Ca2NdTaO6 in Pc
functional: DFT (r2SCAN)
bulk elastic modulus: 143 GPa

Cr5Si in Cmmm
functional: DFT (PBEsol)
bulk elastic modulus: 269 GPa

pyrophanite (MnTiO3) in R-3
functional: DFT (r2SCAN)
bulk elastic modulus: 178 GPa
measured: bulk modulus = 170 GPa

Sb8S3 in R-3m, #166
functional: r²SCAN+rVV10
bulk elastic modulus: 38 GPa

Au12HgSn6 in R-3, #148
functional: r²SCAN+rVV10
bulk elastic modulus: 90 GPa

Cd4BeTe5 in I-4, #82
functional: DFT (r2SCAN)
bulk elastic modulus: 43 GPa

MnP-type molybdenum monoarsenide in Pnma, #62
functional: DFT (r2SCAN)
bulk elastic modulus: 179 GPa

CaMg2P2 in P-3m1, #164
functional: r²SCAN+rVV10
bulk elastic modulus: 63 GPa